First-principles data

Q: What does HSE06+D3 give for As4O6 in R3c?
A: The net magnetic moment is 0.00 μB/atom.

Task: estimate the r2SCAN meta-GGA result for Cr2ZrH4 in I41/a, no. 88.
Answer: formation energy -0.22 eV/atom

Q: What does an optimally tuned hybrid (PBE-based) give for BiSeI (bismuth selenoiodide) in P3m1, no. 156?
A: The tuned share of exact exchange at short range is 26.7 % and the spread of the Wannier function that it's tuned on is 3.73 Å².

Task: estimate the r2SCAN meta-GGA result for Sr3NiH2O3 in P4/mbm.
Answer: volume 13.1 Å³/atom

Task: estimate the r2SCAN meta-GGA result for cubic perovskite PdEuH3.
Answer: net magnetic moment 1.39 μB/atom

Task: estimate the r²SCAN+rVV10 result for Au4Tl3Te3 in P21/m, no. 11.
Answer: density 10.43 g/cm³, energy above competing phases 18 meV/atom, cohesive energy 3.15 eV/atom and states at Fermi level 0.18 per eV per atom

Task: estimate the r2SCAN meta-GGA result for MoNbH2 in Pmna, no. 53 (NM calculation).
Answer: volume 9.8 Å³/atom

Q: What does r2SCAN meta-GGA give for hexagonal barium iodide?
A: The net magnetic moment is 0.00 μB/atom.

Q: What does r2SCAN meta-GGA give for NaSn2As2 in R-3m?
A: The net magnetic moment is 0.00 μB/atom.

Task: estimate the HSE06 hybrid DFT result for HfCaN2 in R-3m, no. 166.
Answer: computed least direct gap 2.34 eV and density 7.88 g/cm³

Q: What does r2SCAN meta-GGA give for ThOCN2 in C2/m, no. 12?
A: The net magnetic moment is 0.00 μB/atom.

Task: estimate the r2SCAN meta-GGA result for BiKO2 in P2/c, no. 13.
Answer: formation energy -1.43 eV/atom

Task: estimate the r2SCAN meta-GGA result for BeLiBO3 in P-6, no. 174.
Answer: net magnetic moment 0.00 μB/atom

Task: estimate the HSEsol result for SnCdTl2Te4 in I-42m, no. 121.
Answer: computed least direct gap 0.81 eV, density 7.50 g/cm³ and energy above competing phases -24 meV/atom

Task: estimate the r2SCAN meta-GGA result for AlMnNi2 in I4/mmm, no. 139.
Answer: formation energy -0.51 eV/atom
In the lab, AlMnNi2 (alloy, Pm-3m) shows a formation enthalpy of -128 kJ/mol (high-temperature direct reaction calorimetry).

Task: estimate the r2SCAN meta-GGA result for Mn4Fe2Si3 in Amm2.
Answer: formation energy -0.32 eV/atom

Q: What does HSEsol give for ordered Cd0.5Zn0.5S in I-42d, no. 122?
A: The volume is 21.8 Å³/atom.

Task: estimate the r²SCAN+U+rVV10 result for Ruddlesden-Popper FeSr2O4.
Answer: formation energy -2.54 eV/atom

Task: estimate the r2SCAN meta-GGA result for Sn4AuFr3 in P-4m2, no. 115.
Answer: volume 46.6 Å³/atom

Q: What does r²SCAN+rVV10 give for InMg2NaTe4 in I-42m, no. 121?
A: The net magnetic moment is 0.00 μB/atom.

Q: What does r2SCAN meta-GGA give for AuHgAgS2 in P21, no. 4?
A: The computed band gap is 0.87 eV.

Q: What does r2SCAN meta-GGA give for ThCoTe3 in Cmcm, no. 63?
A: The formation energy is -0.83 eV/atom.

Q: What does r²SCAN+U give for CoSbO4 in I41md (no spin)?
A: The density is 6.64 g/cm³.

Q: What does r²SCAN+rVV10 fit to orders give for PtCo2S3 in P42/mmc, no. 131?
A: The Curie-Weiss temperature by the fit to orders is -803 K.

Q: What does r²SCAN+rVV10 give for K2NiF4-type NiRb2F4?
A: The net magnetic moment is 0.00 μB/atom.

Q: What does r2SCAN meta-GGA give for delafossite CeKS2?
A: The bulk modulus is 41 GPa.

Q: What does r²SCAN+rVV10 give for Ba2ZrTiS6 in P63mc?
A: The volume is 24.1 Å³/atom.

Q: What does r2SCAN meta-GGA give for LiNiO2 in C2/m?
A: The formation energy is -1.54 eV/atom.
In experiments on LiNiO2 (R-3m), the formation enthalpy is -593.2 kJ/mol (powder, 298 K, high-temperature oxide melt drop solution calorimetry).

Q: What does r²SCAN+rVV10 give for CoCuBi2O6 in R3, no. 146?
A: The largest atomic moment is 0.79 μB, the magnetisation is 0.21 T, the size of the spin polarisation at Fermi level is 100 % and the lead of parallel spins over the best other order is 36 meV per magnetic atom.

Task: estimate the GGA-PBE result for VPt in Pm-3m.
Answer: net magnetic moment 1.11 μB/atom

Q: What does r²SCAN+rVV10 give for VCl2·2H2O in C2/m, no. 12?
A: The volume is 12.0 Å³/atom.

Q: What does optB86b-vdW give for SnCaBa in P63/mmc, no. 194?
A: The net magnetic moment is 0.00 μB/atom.